DFT results

crystal & symmetry & case & expt. & functional & remark & result \\
\hline
Mo2Au & I4/mmm & at 20 GPa & - & mBEEF & - & volume 15 Å³/atom \\
Nb3WMo3 & Fmm2 & -2.25% [010] uniaxial strain & - & DFT-r2SCAN & - & lattice constant a 3.218 Å; unit-cell edge length b 4.437 Å; lattice parameter c 32.33 Å; density ρ 10.79 g/cm³; average nearest-neighbor distance ⟨d_NN⟩ 2.736 Å; smallest first-neighbour distance of niobium 2.741 Å \\
InGa6N7 & R3m & - & - & PET-OMat-S (machine-learned potential) & - & lowest zone-center optical phonon frequency (negative if imaginary) 56.81 cm⁻¹ \\
Ta2Ir5RuSi4 & I4/mmm & - & - & DFT-PBEsol & - & mean density of states in a window of roughly ±0.4 eV centred on E_F 0.482 states/eV per atom \\
Zr2TiCu3 & P4/mmm & - & - & DFT-PBEsol & - & mean density of states in a window of roughly ±0.2 eV centred on E_F 1.226 states/eV per atom; degree of spin polarisation around E_F 2.73 %; largest single-site spin moment (m_max) 0.105 μB \\
Hf2PdSi2 & P4/mbm & - & - & BEEF-vdW & - & E_form -0.8 eV atom⁻¹ \\
Mn2IrAl2B2 & Cmmm & - & - & DFT-PBEsol & - & mean density of states in a window of roughly ±0.2 eV centred on E_F 0.502 states/eV per atom; degree of spin polarisation around E_F 44.23 %; largest single-site spin moment (m_max) 0.508 μB \\
SrZn3Ga & I4mm & (110) in-plane biaxial strain of +1.5% & - & DFT-r2SCAN & - & mean density of states in a window of roughly ±0.2 eV centred on E_F 0.427 states/eV per atom; total energy per atom referenced to zero strain 2.473 meV atom⁻¹; average in-plane stress (tensile positive) 1.453 GPa \\
La2GaAl2Sn & P-6m2 & - & - & DFT-r2SCAN & - & density ρ 5.591 g/cm³; average nearest-neighbor distance ⟨d_NN⟩ 2.842 Å; lattice constant a 4.462 Å; lattice parameter c 8.961 Å; average nearest-neighbor distance at the 3-coordinate Sn site 2.576 Å \\
W2MoCo3 & Pmm2 & (010) in-plane biaxial strain of +1.2% & - & DFT-r2SCAN & - & mean density of states in a window of roughly ±0.2 eV centred on E_F 1.111 states/eV per atom; total energy per atom referenced to zero strain 2.678 meV atom⁻¹; average in-plane stress (tensile positive) 2.791 GPa \\
C6N4 & P2_1/c & (010)-plane biaxial strain: +1.6%, cell clamped out of plane & - & PBEsol+D3(BJ) & doubtful & orientationally averaged effective hole mass (harmonic average) 2.403 mₑ \\
Fe3N & P-6m2 & - & Fe3N (P6322): volume = 10.58 Å³/atom (diffraction) & MACE-MPA-0 (machine-learned potential) & - & volume 10 Å³/atom \\
UPd2Sn3 & P6/mmm & - & - & HISS & not the ground state & magnetic moment 0.5 μ_B/atom \\
LiSr2AuO4 & P4/mmm & (001) in-plane biaxial strain of +2% & - & DFT-PBEsol & - & orientationally averaged effective hole mass (harmonic average) 1.295 mₑ; total energy per atom referenced to zero strain 9.145 meV atom⁻¹; average in-plane stress (tensile positive) 5.252 GPa \\
AgCuBrI & P3m1 & - & - & DFT-HSE06 & - & volume 30 Å³/atom \\
HfVSn2S8 & P3m1 & spins alternating (0001) planes & - & rVV10 & - & volume 22 Å³/atom \\